Simulation summary

formula & symmetry & functional & result & experiment \\
\hline
Th₇CeO₁₆ & #225 & r²SCAN, of the electrons alone, at long wavelengths & optical anisotropy Δn 0.000; n 2.198 & - \\
In3Se4S & P3m1 & r²SCAN+rVV10 & formation enthalpy -0.55 eV/atom & - \\
Zn₂₄S₂₃ & #6 & DFT (r2SCAN) & average volume per atom 19.5 Å³ per atom & - \\
Al₁₆La₁₅O₄₈ & #155 & DFT (r2SCAN) & density 6.28 g cm⁻³; energy above the convex hull of competing phases 47 meV atom⁻¹; cohesive energy 6.69 eV/atom; D(EF) 0.35 per eV per atom & - \\
Nb₄Sr₃O₁₂ & #62 & DFT (r2SCAN) & shear modulus 79 GPa; Young's modulus of elasticity 198 GPa & - \\
LaSe₂ & #14 & hybrid DFT (HSE06) & calculated band gap 0.74 eV & LaSe2 (P21/c): band gap 1.06 eV (film, optical transmission) \\
Zr2In2Si3Te & Pmmm & r²SCAN+rVV10 & density 6.18 g cm⁻³; energy above the convex hull of competing phases 37 meV atom⁻¹; cohesive energy 4.86 eV/atom; D(EF) 0.32 per eV per atom & - \\
VHf₂YO₈ & #23 & DFT (r2SCAN) & density 7.44 g cm⁻³; cohesive energy 7.16 eV/atom & - \\